formula & symmetry & system & experiment & theory & result \\
\hline
H2TeO4 & P212121 & - & - & HSE06@PBE & theoretical smallest valence-to-conduction band gap at the same k-point 3.542 eV \\
MgAlGaO₄ & Imma, orthorhombic & - & - & DFT-LDA & theoretical smallest valence-to-conduction band gap at the same k-point 3.910 eV \\
33R-silicon carbide & - & uniaxial strain ∥ [112̄0]: -3% & unstrained SiC (cubic, F-43m): smallest direct gap = 6.0 eV (300 K) & DFT (r2SCAN) & theoretical smallest valence-to-conduction band gap at the same k-point 3.384 eV \\
nickel phosphorus trisulfide & C2/m, monoclinic & - & optical gap = 1.8 eV (roughly, the onset of absorption above weak d–d peaks, between 10 and 400 K, by spectroscopic ellipsometry, on a single crystal), ordered moment = 1.05 μB (monoclinic layered honeycomb, for Ni, quoted from earlier experiment) & hybrid DFT (HSE06) & theoretical smallest valence-to-conduction band gap at the same k-point 2.959 eV; maximum local spin moment 1.464 μB \\
ordered Hf₀.₂₅Zr₀.₇₅Se₂ & C2/m, monoclinic & - & - & WC & theoretical smallest valence-to-conduction band gap at the same k-point 0.299 eV \\
K₂PtC₂ & P3̄m1, trigonal & - & - & TPSS & theoretical smallest valence-to-conduction band gap at the same k-point 0.991 eV \\
Mg5STe4 & R3m & - & - & PBEsol0 & theoretical smallest valence-to-conduction band gap at the same k-point 3.283 eV \\
orthorhombic barium titanate & - & (001) in-plane biaxial strain of -3%, no out-of-plane cell relaxation & unstrained BaTiO3 (tetragonal, P4mm): smallest direct gap = 3.13 eV (single crystal, 298 K, from k^2 extrapolation, optical absorption edge) & GW (G₀W₀@PBE) & theoretical smallest valence-to-conduction band gap at the same k-point 4.074 eV \\